First-principles data

With MACE-MPA-0 (machine-learned potential), we obtain for TiVSi (F-43m) a volume of 17 Å³/atom.
With PET-OMat-S (machine-learned potential), we obtain for Li₅MgP (P4/mmm) an elastic constant C44 of 8.44 GPa, a Poisson's ratio (Hill average) of 0.278, a longitudinal speed of sound in a polycrystal of 5.792 km/s, a transverse speed of sound in a polycrystal of 3.212 km/s and an elastic Debye temperature of 402.9 K.
With GGA-PBE, we obtain for LiTaO₃ (lithium tantalate) (C2/c) (biaxially strained by -3% in the (100) plane) (remark: doubtful) a hole mass (harmonic mean over directions) of 1.868 m_e.
With SevenNet-l3i5 (machine-learned potential), we obtain for Hg₃Se₂Te (Imm2) a shear modulus (Hill average) of 11.86 GPa, a Young's modulus (Hill average) of 32.38 GPa, a Poisson's ratio (Hill average) of 0.364, a longitudinal speed of sound in a polycrystal of 2.729 km/s, a transverse speed of sound in a polycrystal of 1.260 km/s and an elastic Debye temperature of 131.9 K.
Calculations on orthorhombic magnesium metasilicate perovskite (+1.5% [100] uniaxial strain, lateral dimensions fixed) with DFT-LDA yield a hole mass (harmonic mean over directions) of 1.413 m_e, an energy relative to the unstrained cell of 3.083 meV/atom and a uniaxial stress, positive in tension of 7.846 GPa.
With GGA-PBEsol, we obtain for CuAl₂ (P-3m1) (uniaxially strained by +1.5% along [1-100]) a lowest optical phonon at the zone centre (negative if imaginary) of 159.7 cm⁻¹.
Calculations on L10 AuAg (P4/mmm) with DFT-LDA yield a density of states within about 0.2 eV of the Fermi level of 0.296 states/eV per atom and a mean Fermi velocity of 12.06 10⁵ m/s.
Calculations on Li₄H₄SeSO₁₀ (P1) (+1% [100] uniaxial strain, lateral dimensions fixed) with GGA-PBEsol yield a mean electron effective mass of 1.11 m_e.
With MS2, we obtain for TaNb2VO10 (Pm) a computed band gap of 1.9 eV.
With PBE+D3(BJ), we obtain for TaPtTe4 (P2/m) a volume of 26 Å³/atom.
Calculations on clinopyroxene FeCaSi₂O₆ (biaxially strained by -1% in the (100) plane) with GGA-PBEsol yield a lattice constant a of 9.986 Å, a lattice constant b of 8.746 Å, a lattice constant c of 5.127 Å, a density of 3.781 g/cm³, a mean distance to the nearest neighbour of 1.736 Å and a shortest distance from O to its first shell of neighbours of 1.598 Å. In the lab, FeCaSi2O6 (C2/c) shows a = 9.845, b = 9.029, c = 5.245 Å (single crystal, 298 K, single-crystal X-ray diffraction, on the paper's own axes). In the lab, unstrained FeCaSi2O6 (hedenbergite, C2/c) shows a density of 3.54 g/cm³.
With PET-OMat-S (machine-learned potential), we obtain for TaNb3As2P2 (Cm) a lowest optical phonon at the zone centre (negative if imaginary) of 123.2 cm⁻¹.
Calculations on SnAl (P63/mmc) with WC yield a volume of 28 Å³/atom.
Calculations on Sc₃BTl (Pm-3m) with PET-OMAD-S (machine-learned potential) yield a bulk modulus of 74 GPa.
With PBE0@PBE, we obtain for Al₂In₃BN₆ (P31m) (uniaxially strained by -0.5% along [0001]) a computed smallest direct gap of 2.534 eV.
Calculations on Ni₂CaP₂O₈ (P-3) with PBE+U yield a formation energy of -2.5 eV/atom.